Computed values

LaSc₃ (P-6m2)
functional: HSE06
lowest zone-centre optic mode frequency (negative when imaginary): 60.08 1/cm

RbAgH2Br4 (I222)
functional: r²SCAN
remark: without LO-TO splitting
highest optical phonon frequency at Γ: 822 1/cm

Hf₂AlN (Immm)
functional: r²SCAN
lowest zone-centre optic mode frequency (negative when imaginary): 117.5 1/cm

WRu₃Al₂ (P4/mmm), +2% biaxial (100) strain at constant perpendicular cell length
functional: r²SCAN
lowest zone-centre optic mode frequency (negative when imaginary): 100.1 1/cm

BaSr₃N₄Cl₂ (P1)
functional: r²SCAN
enthalpy of formation: -1.38 eV atom⁻¹

CaS₂ (C2/c)
functional: r2SCAN+D3(BJ)-ATM
V/N: 21.9 Å^3/atom

Al₄PAs₂Sb (I-42m)
functional: PET-OMat-S (machine-learned potential)
lowest zone-centre optic mode frequency (negative when imaginary): 86.95 1/cm
lattice thermal conductivity at 300 K, averaged over x, y and z: 31.09 W/(m K)
κ_lat ⊥ c at 300 K: 32.12 W/(m K)
κL,c(300 K): 29.02 W/(m K)
isotropic average of the lattice thermal conductivity tensor at 300 K in the absence of isotopic disorder: 31.48 W/(m K)

Ti₃ZnAl₂ (Cmmm)
functional: PET-OMAD-S (machine-learned potential)
enthalpy of formation: -0.34 eV atom⁻¹

O1-NiO₂, -0.8% strain applied along the [1-100] axis
functional: SevenNet-0+D3(BJ) (machine-learned potential)
V/N: 9.7 Å^3/atom

ecandrewsite (ZnTiO₃), +1.5% strain applied along the [0001] axis
functional: r2SCAN+D3(BJ)-ATM
strain energy: 1.598 meV per atom
uniaxial stress (tension positive): 3.335 GPa

Sc₃ZnAl₃Ge₂ (P-62m)
functional: LAK
N(E) within ~0.2 eV of EF: 0.427 states/eV per atom

Sb₂Te (P4/nmm)
functional: r2SCAN+rVV10
remark: doubtful: it includes the strain energy of another functional's geometry
enthalpy of formation: 0.19 eV atom⁻¹

Zr3C (R-3c)
functional: PBEsol
N(E) within ~0.2 eV of EF: 0.887 states/eV per atom
G_VRH: 62.92 GPa
Hill Young's modulus EH: 162.5 GPa
elastic stiffness constant C11: 217.2 GPa
elastic stiffness constant C12: 83.64 GPa
elastic stiffness constant C13: 84.26 GPa

MgZnO₂ (R3m)
functional: HSE06
computed band gap Eg: 3.26 eV
expt.: MgZnO2 (alloy, P63mc): band gap 4.5 eV (film)

Ga₃NPSb (P3m1), under an applied pressure of 8 GPa
functional: HSE06
remark: without LO-TO splitting
highest optical phonon frequency at Γ: 623 1/cm

TiPdSi (P-6m2)
functional: vdW-DF
V/N: 15.5 Å^3/atom